{"compound": "AlAgTe2", "space_group": "R-3m", "method": "HSE06 hybrid DFT", "remark": "doubtful: it includes the strain energy of another functional's geometry", "heat of formation [eV/atom]": -0.30}
{"compound": "rutile HfO2", "space_group": "P42/mnm", "method": "GGA-PBEsol", "volume [Å^3/atom]": 12.3, "lab value": "HfO2 (P21/c): volume 11.53 Å³/atom (diffraction)"}
{"compound": "RhTiP", "space_group": "F-43m", "method": "MS2", "volume [Å^3/atom]": 15.7}
{"compound": "Ti2WAl9", "space_group": "Fmmm", "method": "HSE06 hybrid DFT", "DOS within ~0.4 eV of EF [states/eV per atom]": 0.227}
{"compound": "B4 MgSe", "method": "PET-OMat-S+D3(BJ) (machine-learned potential)", "lowest optical phonon frequency at Γ (imaginary shown as negative) [cm⁻¹]": 50.87}
{"compound": "CdCu2SiS4", "space_group": "I-42m", "method": "GGA-PBEsol", "heat of formation [eV/atom]": -0.56}
{"compound": "MoGe", "space_group": "P213", "method": "HSE06 hybrid DFT", "remark": "without LO-TO splitting", "maximum zone-center phonon frequency (no LO-TO splitting) [cm⁻¹]": 315}
{"compound": "AsSb3Se3Te3", "space_group": "Pm", "method": "r2SCAN+rVV10", "heat of formation [eV/atom]": -0.15}